PBE+U gives La3YMn2O8 [P4mm] a largest local magnetic moment (spin contribution) of 4.470 μB. DFT (PBE) gives hexagonal Hf$_{7}$Fe$_{3}$B$_{2}$C$_{6}$ [P6/mmm, #191] a largest local magnetic moment (spin contribution) of 1.770 μB. r2SCAN meta-GGA gives orthorhombic VTaO$_{4}$ [Cmc2$_{1}$, #36] (external pressure of 10 GPa) a largest local magnetic moment (spin contribution) of 1.900 μB. DFT (PBEsol) predicts that monoclinic CuCrHfSe$_{4}$ [P2/m, #10] (+2% strain along [001], no Poisson relaxation) has a largest local magnetic moment (spin contribution) of 2.830 μB, a strain-induced change in total energy of 2.327 meV atom⁻¹ and a uniaxial stress (tension positive) of 1.961 GPa. DFT (PBE) predicts that orthorhombic Ba$_{2}$Ni$_{3}$P$_{4}$ [Ibam, #72] has a largest local magnetic moment (spin contribution) of 0.000 μB. r2SCAN meta-GGA gives orthorhombic KMnPtF$_{5}$ [Imma, #74] a largest local magnetic moment (spin contribution) of 4.590 μB. PBEsol+U gives cubic Ni$_{2}$SiO$_{4}$ (nickel orthosilicate) [Fd-3m, #227] (antiferromagnetic order between adjacent (001) planes) a largest local magnetic moment (spin contribution) of 1.710 μB. Experiment gives Ni2SiO4 (Pnma) an ordered moment of 2.03 μB (for Ni, 2 K, neutron powder diffraction). DFT (PBEsol) predicts that tetragonal RbCuMnS$_{2}$ [I-4m2, #119] ((001) in-plane biaxial strain of -1.5%) has a largest local magnetic moment (spin contribution) of 3.985 μB. PBE+U gives orthorhombic Li$_{2}$ZnCoF$_{7}$ [Imma, #74] a largest local magnetic moment (spin contribution) of 3.240 μB. HSE06 hybrid DFT predicts that a sheet of CdNi2Cl6 (on the lattice of MnNi2Cl6) has a largest local magnetic moment (spin contribution) of 1.621 μB. DFT (PBEsol) predicts that spinel cadmium chromium selenide has a largest local magnetic moment (spin contribution) of 3.064 μB. DFT (PBE) predicts that Y2CrB6C4 [Pbam] has a largest local magnetic moment (spin contribution) of 0.000 μB. DFT (PBEsol) gives orthorhombic EuCd$_{2}$Ag$_{3}$ [Cmmm, #65] (lattice parameters set to EuAg$_{3}$Au$_{2}$ values) a largest local magnetic moment (spin contribution) of 6.562 μB. DFT (PBEsol) gives hexagonal CsTiBr$_{3}$ [P6$_{3}$/mmc, #194] ((0001) in-plane biaxial strain of +3%) (remark: doubtful: the k-mesh, or the interpolation on it, may be too coarse) a largest local magnetic moment (spin contribution) of 1.046 μB. DFT-LDA gives NaMnBi [P4/nmm] (-1.5% biaxial strain in the (110) plane) a largest local magnetic moment (spin contribution) of 3.689 μB. Measurements on unstrained NaMnBi (PbFCl type, P4/nmm) find an ordered moment of 4.58 μB (for Mn, extrapolated to 0 K). DFT (PBEsol) predicts that Ca3Mn2O7 [Cmcm] (-3.6% biaxial strain in the (001) plane) has a largest local magnetic moment (spin contribution) of 2.572 μB and a ⟨σ$_{∥}$⟩ (tension positive) of -14.02 GPa.